Calculated properties

formula, symmetry, method, compression modulus [GPa], experimental value
MnRh6Al5, Cmmm, MACE-MPA-0 (machine-learned potential), 201, -
Pd2InAl, P4/mmm, DFT (PBEsol), 148, -
NbMoAs2, Pc, DFT (PBEsol), 190, -
Ge2SnN4, R3m, SevenNet-0 (machine-learned potential), 183, -
Ni2Al, Pnma, EAM (force field), 80, -
magnesium scandium selenide (MgSc2Se4), P-42m, hybrid DFT (HSE06), 28, -
Cd2Zn3S4Se, Imm2, Stillinger-Weber (force field), 73, -
TaRhZn2, Cmm2, DFT (PBEsol), 159, -
TaV5Ni2, P-4m2, PET-OMat-S (machine-learned potential), 182, -
ScInMnMoO6, R3, PET-OMat-S (machine-learned potential), 153, -
IrAl2, Cmcm, MACE-MPA-0 (machine-learned potential), 171, -
Sc3HfC2Sb2, P3m1, PET-OMat-S (machine-learned potential), 107, -
zircon-type yttrium orthovanadate, -, PET-OMat-S+D3(BJ) (machine-learned potential), 132, "bulk modulus 130 GPa (powder, high-pressure X-ray diffraction in nitrogen)"
In3AlAs2Sb2, R3m, SOGGA, 52, -
Sc2ZrCoCu2Al3, Amm2, DFT (PBEsol), 117, -
Y2Cu2Ga, Cmmm, DFT (PBEsol), 80, -
Sr2CaPbS4, P2/m, PET-OMat-S (machine-learned potential), 51, -
Cs2AgAuCl2Br4, I4/mmm, DFT (PBEsol), 17, -
BaSrNi2Pb6, Amm2, DFT (r2SCAN), 52, -
KGeTe3, P-1, DFT (PBEsol), 16, -
Zr2TiC2, C2/m, PET-OMat-S (machine-learned potential), 156, -
SrCaScAg4Ge3, I212121, PET-MAD-S 1.6 (machine-learned potential), 65, -
Pt5Ni4, I4/mmm, DFT (PBEsol), 253, -
YScTe, P4/nmm, DFT (PBEsol), 75, -
Na6H2ClF3, Cm, DFT (PBEsol), 32, -
In2S2Se, C2/c, DFT (PBEsol), 74, -
Cu2ZnCl4, I-42m, PET-OMat-S (machine-learned potential), 22, -
MoCoNi2Si5, I-4m2, PET-OMat-S (machine-learned potential), 166, -
Mg2SnSiAs4, I-4, DFT (PBEsol), 56, -
Ba4S3O, P-43m, MACE-MPA-0 (machine-learned potential), 38, -
GaAl3As2PBi, Cm, hybrid DFT (HSE06), 68, -
SnPbSb2O4Cl2, Amm2, DFT (PBEsol), 58, -